Computed values

According to r2SCAN+U+rVV10, Na₂TiCl₄ (space group #55) has a density of 2.50 g/cm³ and an energy above competing phases of 8 meV/atom.

At the r2SCAN level, Si₂BON₃ (space group #31) shows a net magnetic moment of 0.0 μB per atom.

At the r2SCAN level, Ta₂B₉ (space group #157) shows a density of 8.24 g/cm³, a cohesive energy of 6.41 eV/atom and a states at Fermi level of 0.274 per eV per atom.

At the r2SCAN level, K6Na3Rh2O9 (space group P-1) shows a formation energy of -1.3 eV per atom.

According to r2SCAN, Li₂BaSrH₆ (space group #225) has a density of 3.42 g/cm³, an energy above competing phases of 8 meV/atom and a cohesive energy of 2.71 eV/atom.

At the HSE06 level, Li₂Be(CO₃)₂ (space group #1) shows a computed least direct gap of 6.77 eV.

At the PBEsol level, YScPd (space group #62) shows a density of 6.03 g/cm³ and a states at Fermi level of 1.05 per eV per atom.

At the r2SCAN level, beryllium metaphosphate (space group #15) shows an electronic permittivity by r2SCAN of 2.02.

According to r2SCAN, YAu₉ (space group #83) has a density of 16.76 g/cm³, an energy above competing phases of 22 meV/atom, a cohesive energy of 3.78 eV/atom and a states at Fermi level of 0.30 per eV per atom.

At the r2SCAN level, Zr₂Co (space group #140) shows a volume of 19 Å³ per atom. As measured, it has a volume of 18.62 Å³/atom (diffraction).

At the r2SCAN+rVV10 level, Cs2SrICl3 (space group Pbcm) shows a net magnetic moment of 0.0 μB per atom.

At the r2SCAN+rVV10 level, Sr₂MgHg₃Bi₄ (space group #156) shows a formation energy of -0.4 eV per atom.